DFT results

| Crystal | Functional | Average volume per atom [Å³ per atom] | experiment |
|---|---|---|---|
| CdTe | Stillinger-Weber (force field) | 34.4 | volume 34.01 Å³/atom (diffraction) |